{"compound": "Bi2GeSeTe3", "space_group": "R3m", "method": "rev-vdW-DF2", "cell volume per atom [Å^3/atom]": 31.2}
{"compound": "AuPd", "space_group": "P4/nmm", "system": "(100) surface, 5.7 Å slab", "method": "r2SCAN", "work function Φ [eV]": 5.20}
{"compound": "iridium monosilicide", "space_group": "P213", "system": "neutral iridium-site vacancy, supercell size: 32 atoms, chemical potential limit: Ir-rich", "method": "LAK", "remark": "doubtful: it includes the strain energy of another functional's geometry", "formation energy E_f [eV]": 1.22}
{"compound": "nickel selenide", "space_group": "R3m", "method": "SevenNet-0 (machine-learned potential)", "formation energy [eV atom⁻¹]": -0.29, "lab value": "NiSe (phase not stated): formation enthalpy = -14.1 kcal/mol (298 K)"}
{"compound": "Ga2In5Sb7", "space_group": "R3m", "method": "PBEsol", "lattice parameter a [angstrom]": 4.534, "c-axis length [angstrom]": 77.69}
{"compound": "AsIn3N2", "space_group": "P63mc", "system": "silicon substituting for arsenic, 25% Si-doped", "method": "PBE+D3(BJ)", "remark": "doubtful", "total spin magnetic moment of the cell [μB]": 0.010, "largest atomic spin magnetic moment [μB]": 0.003}
{"compound": "Al5As8Ga3", "space_group": "Cm", "method": "r2SCAN", "formation energy [eV atom⁻¹]": -0.56}
{"compound": "HfN3Ti2", "space_group": "P2/m", "system": "carbon substituting for nitrogen (site 4 of 4), 1-in-12 replacement", "method": "PBE", "lattice parameter a [angstrom]": 5.359, "unit cell dimension b [angstrom]": 3.101, "c-axis length [angstrom]": 7.554, "average bond length at the dopant site (6 nearest neighbors) [angstrom]": 2.154, "ΔV_atom/V_atom [%]": 0.602}
{"compound": "SnAlInGeO6", "space_group": "R3", "method": "LAK", "orientationally averaged effective hole mass (harmonic average) [m_0]": 1.585}
{"compound": "delafossite CoO2Pd", "system": "(11-20) surface, 7.2 Å slab", "method": "CHGNet 0.3.0 (machine-learned potential)", "surface energy [J/m^2]": 0.62}
{"compound": "germanium diselenide", "space_group": "P-3m1", "system": "neutral oxygen in an interstitial position, supercell size: 27 atoms, chemical potential limit: Se-rich", "method": "rev-vdW-DF2", "formation energy E_f [eV]": -0.91}
{"compound": "GeMg4N8SiSn2", "space_group": "P1", "method": "PBEsol", "mean Si–neighbor distance (4 nearest neighbors) [angstrom]": 1.768}
{"compound": "CSeY2", "system": "thin (11-20)-oriented layer, ≈7-Å-thick layer with the outermost Se substituted by S, indices in the ordered crystal's lattice basis", "method": "PBEsol", "calculated band gap [eV]": 0.75}
{"compound": "AuLiSn2", "space_group": "P-3m1", "system": "(10-10) surface, 3.8 Å slab", "method": "PBEsol", "surface energy [J/m^2]": 0.62}
{"compound": "S4SnW", "space_group": "P-6m2", "method": "PBE+D3(BJ)", "cell volume per atom [Å^3/atom]": 19.5}
{"compound": "orthorhombic nickel germanide", "space_group": "Pnma", "system": "(100) surface, 8.0 Å slab", "method": "PBE", "N(E) within ~0.2 eV of EF [states/eV per atom]": 0.577}
{"compound": "CaO6PbSrTi", "space_group": "I-4", "method": "PBEsol", "cell volume per atom [Å^3/atom]": 12.8}
{"compound": "nickel cobalt sulfide", "space_group": "I41/amd", "method": "PBEsol", "lattice parameter a [angstrom]": 6.503, "c-axis length [angstrom]": 9.196}
{"compound": "Sc2SeTe2", "space_group": "P-6m2", "system": "(11-20) surface, 4.4 Å film", "method": "PBE", "average nearest-neighbor distance [angstrom]": 2.696, "film thickness measured between the outermost atomic centers [angstrom]": 3.062, "minimum interatomic distance [angstrom]": 2.498}
{"compound": "2H-MoTe2", "space_group": "P63/mmc", "system": "sheet, 3 layers", "method": "LDA (VWN)", "calculated direct gap Eg,dir [eV]": 1.060, "lab value": "MoTe2 (P63/mmc): smallest direct gap = 1.06 eV (roughly, as the A exciton's energy, at an unstated temperature, by spectroscopic ellipsometry, on exfoliated multilayer flakes)"}
{"compound": "B11 AgZr", "method": "PET-MAD-S 1.6 (machine-learned potential)", "cell volume per atom [Å^3/atom]": 20.1, "lab value": "volume = 19.85 Å³/atom (diffraction)"}
{"compound": "MoSSe", "space_group": "P-3m1", "system": "two-dimensional crystal, 2-layer", "method": "r2SCAN+rVV10", "calculated direct gap Eg,dir [eV]": 1.762}
{"compound": "InKS2", "space_group": "R-3m", "system": "(11-20) surface, 3.9 Å slab", "method": "HSE06@PBE", "ionization potential [eV]": 5.98}
{"compound": "Ge2Si2VW", "space_group": "Cmmm", "system": "(010) surface, 4.0 Å slab", "method": "PBE", "average nearest-neighbor distance [angstrom]": 2.549, "film thickness measured between the outermost atomic centers [angstrom]": 2.689, "minimum interatomic distance [angstrom]": 2.385}